| Formula | Symmetry | Case | Theory | Remark | Atomic volume [Å³/atom] | lab value |
|---|---|---|---|---|---|---|
| monoclinic tantalum ditelluride | C2/m, no. 12 | - | BEEF-vdW | - | 28 | volume 26.32 Å³/atom (diffraction) |
| Ge₂Si₃C₇ | Amm2, no. 38 | under 2 GPa | optPBE-vdW | - | 13 | - |
| CuC4P3 | Ima2 | - | rev-vdW-DF2 | - | 18 | - |
| TiO2 | Fd-3m | - | rev-vdW-DF2 | - | 25 | TiO2 (P42/mnm): volume 10.41 Å³/atom (diffraction) |
| indium selenide bromide (InSeBr) | P6₃mc, no. 186 | - | vdW-DF3-opt1 | - | 28 | - |
| ZnGa₂GeN₄ | I-42m, no. 121 | - | N12 | - | 11 | - |
| Fe₆Ga₂N | Fm-3m, no. 225 | - | DFT-HSE06 | doubtful | 13 | - |
| K₂Fe₂AlGaH₁₂ | C2, no. 5 | under biaxial strain of -1.5% in the (001) plane | DFT-PBEsol | - | 10 | - |
| BaPd₂Sb₂ | C2/m, no. 12 | under 3 GPa | SOGGA | - | 23 | - |
| PbSn₄Se₅ | C2/m, no. 12 | under biaxial strain of +1.2% in the (001) plane | GAM | - | 31 | - |
| Cd4Sb2Se | I4/mmm | - | PBEsol+D3(BJ) | - | 27 | - |
| CoNiB2 | Pmc21 | - | DFT-PBEsol | - | 8 | - |